[r²SCAN] ordered Ba0.5Ca0.5SnSb2 (P21/m): cell volume per atom = 33.8 Å3/atom
[r²SCAN] RbFeSiO4 (C2): cell volume per atom = 16.4 Å3/atom
[r2SCAN+rVV10] IrMo3Te5 (P-1): cell volume per atom = 27.5 Å3/atom
[r²SCAN] CO2 (Pa-3): cell volume per atom = 14.5 Å3/atom [lab value: volume 14.82 Å³/atom (150 K, diffraction)]
[r²SCAN] Li4O (P21/m): cell volume per atom = 13.7 Å3/atom
[r²SCAN] BaPd5Bi3 (Cmcm): cell volume per atom = 23.4 Å3/atom
[r²SCAN] In2SiO5 (P21/c): cell volume per atom = 12.3 Å3/atom
[r2SCAN+rVV10] AlSn2Bi (P3m1): cell volume per atom = 33.4 Å3/atom
[r²SCAN] Y2Zn2TaN5 (Cm): cell volume per atom = 13.3 Å3/atom
[r2SCAN+rVV10] PtInGaSe5 (P-1), spin polarisation off: cell volume per atom = 23.3 Å3/atom
[r²SCAN] Cu2BeO4 (Fd-3m): cell volume per atom = 8.7 Å3/atom
[r²SCAN] Ba2Sr2MnFeTaWO12 (P-4): cell volume per atom = 13.1 Å3/atom
[r²SCAN] Cr2Nb5O4 (I4/mmm): cell volume per atom = 12.5 Å3/atom
[HSE] Ag26W7O34 (C2): cell volume per atom = 19.1 Å3/atom
[r²SCAN] Cs2Ba2OTe2 (I4/mmm): cell volume per atom = 40.6 Å3/atom
[r²SCAN] ZnTiN2 (P21/c), spin polarisation off: cell volume per atom = 11.4 Å3/atom